Calculated properties

compound; symmetry; case; theory; remark; cell volume per atom [Å³/atom]; experiment
Ba3SrTe4; Pm-3m; +2% uniaxial strain along [110]; DFT-LDA; -; 39.6; -
WFe2; #194; -; DFT (PBE); doubtful; 12.2; -
HfSi3O8; #12; -; MACE-MPA-0 (machine-learned potential); -; 9.0; -
face-centered cubic Ru; -; -; DFT (PBEsol); -; 13.4; Ru (P63/mmc): volume = 13.57 Å³/atom (diffraction)
ScTlSe2; #166; -2.4% uniaxial strain along [0001]; DFT (r2SCAN); -; 25.9; -
ordered MgS0.5Te0.5; #156; -; DFT (r2SCAN); -; 27.8; -
zinc-blende GaN; -; at 4 GPa; CHGNet 0.3.0 (machine-learned potential); -; 11.5; GaN (P63mc) at ambient pressure: volume = 11.52 Å³/atom (diffraction)
ZrMoN2; #12; -; PET-MAD-S 1.6 (machine-learned potential); -; 11.4; -
NdIrGe3; #107; -; DFT (PBEsol); -; 19.1; -
BiPb2NbO6; P4/mmm; -; DFT (PBE); -; 15.7; -
Ag2InTaO5; #99; at 10 GPa; DFT (r2SCAN); -; 13.3; -
MgHgCu; Imma; -; DFT (PBE); -; 18.9; -
ZrGe2SiO8; #65; -1.6% biaxial strain in the (001) plane; PET-MAD-S 1.6+D3(BJ) (machine-learned potential); -; 9.5; -
1T-NbSe2; P-3m1; -; DFT-LDA; -; 20.2; NbSe2 (P-6m2): volume = 22.24 Å³/atom (diffraction)
Ga5PAs4; I-4; -1.5% biaxial strain in the (001) plane; WC; -; 22.1; -
HfTa5C6; P-3m1; -; DFT (r2SCAN); -; 11.3; -
Mn2CoNb2O8; #15; -; PBE+U; -; 12.0; -
Y5Sb3; P63/mcm; +1% uniaxial strain along [1-100]; PET-MAD-S 1.6 (machine-learned potential); -; 27.7; -
ordered Mg0.4Zn0.6O; #119; +1.5% uniaxial strain along [001]; PET-MAD-S 1.6 (machine-learned potential); -; 11.8; -
HgMnS2; #160; -; DFT (PBEsol); not the ground state; 23.1; -
AgTlI2; #140; -; SevenNet-0 (machine-learned potential); -; 35.6; volume = 33.30 Å³/atom (diffraction)
AlB2N3; Fmm2; -; DFT-LDA; -; 10.5; -
SrZrO3; #74; -; DFT (PBEsol); -; 13.7; SrZrO3 (Pnma): volume = 13.79 Å³/atom (diffraction)
ordered Sn0.5Si0.5O2; #65; -; rigid-ion Morse (force field); -; 10.1; -